First-principles data

tetragonal Si2GeC [P-4m2, no. 115]
functional: GFN1-xTB (tight binding)
bulk modulus: 125 GPa

KCl, (110) film, about 9 Å thick, with Na for the outermost K
functional: PBEsol
calculated lowest direct band-gap energy E_dir: 4.146 eV

half-Heusler DyNiSb
functional: MACE-MPA-0 (machine-learned potential)
atomic volume: 21.5 Å³/atom
expt.: volume = 20.92 Å³/atom (diffraction)

KNaTe [Pnma], (001) surface, 9.4 Å film
functional: PBE
EA: 1.69 eV